perovskite potassium trifluorozincate / r2SCAN+D3 / static dielectric constant: 8 [experimental value: static permittivity = 8.85]
cadmium tin phosphide chalcopyrite / r2SCAN+D3 / static dielectric constant: 13 [experimental value: static permittivity = 11.8 (chalcopyrite, 300 K, unpolarized, infrared)]
thortveitite-type Mn2P2O7 [C2/m] / PBEsol / static dielectric constant: 12 [experimental value: static permittivity = 7.34 (powder, microwave dielectric measurement)]
barium magnesium tantalate [P$\bar{3}$m1] / HSE06+D3 / static dielectric constant: 25 [experimental value: static permittivity = 24 (ceramic, sintered at 1640 C)]
LiF [Fm-3m] / BLYP / static dielectric constant: 13 [experimental value: static permittivity = 9.2 (NaCl type)]
tetragonal strontium tungstate / revPBE / static dielectric constant: 10 [experimental value: static permittivity = 8.1 (scheelite, ceramic, microwave frequency)]
grossular (Ca$_3$Al$_2$Si$_3$O$_{12}$) / LDA / static dielectric constant: 9 [experimental value: static permittivity = 7.6 (grossularite garnet)]
cubic barium fluoride [Fm$\bar{3}$m] / r2SCAN / static dielectric constant: 8 [experimental value: static permittivity = 7.33 (cubic, at 2 MHz)]
ferroelectric LiNbO3 [R3c] / B3LYP / static dielectric constant: 37 [experimental value: static permittivity = 28 (single crystal, along polar axis)]
Ba2TiGe2O8 [Cmm2] / r2SCAN0 / static dielectric constant: 20
rock-salt SrS [Fm-3m] / B3LYP / static dielectric constant: 11 [experimental value: static permittivity = 9.4]
β-GaS [P63/mmc] / RPBE (remark: it relaxed far from the starting structure) / static dielectric constant: 7 [experimental value: static permittivity = 8.63 (average over crystal directions)]
eulytine-type BGO / r2SCAN+rVV10 / static dielectric constant: 16 [experimental value: static permittivity = 16 (cubic, single crystal, clamped)]
spinel CdCr2O4 [Fd-3m] / HSEsol / static dielectric constant: 10
tetragonal terbium orthophosphate / r2SCANh / static dielectric constant: 8 [experimental value: static permittivity = 8.5 (ceramic, microwave frequency)]
orthorhombic erbium orthoferrite / PBEsol+U (remark: on the crystal relaxed again in that, with a U of 3.5 eV on Fe) / static dielectric constant: 27
trirutile cobalt tantalate / r2SCAN, with HSE06's ε∞ / static dielectric constant: 31 [experimental value: static permittivity = 29 (ceramic, at microwave frequency)]
rutile ZnF2 [P42/mnm] / B3LYP / static dielectric constant: 8
rhombohedral potassium iodate / r2SCAN+rVV10 / static dielectric constant: 9 [experimental value: KIO3 (P1): static permittivity = 16.85 (298 K, at 2 MHz)]
cryolite (sodium aluminum fluoride) / r2SCAN0 / static dielectric constant: 6 [experimental value: static permittivity = 8.1 (cryolite)]
α-KNO3 [Pnma] / PBEsol / static dielectric constant: 5 [experimental value: static permittivity = 4.37 (powder, 293 K, radio-frequency dielectric measurement)]
ZnAl2O4 spinel [Fd-3m] / r2SCANh / static dielectric constant: 8 [experimental value: static permittivity = 8.5 (spinel, ceramic, microwave frequency)]
delafossite cuprous aluminate [R$\bar{3}$m] / r2SCAN / static dielectric constant: 9 [experimental value: static permittivity = 5.5 (single crystal, along c, polarized infrared reflectance)]
orthorhombic YFeO3 [Pnma] / HSE06+D3 / static dielectric constant: 24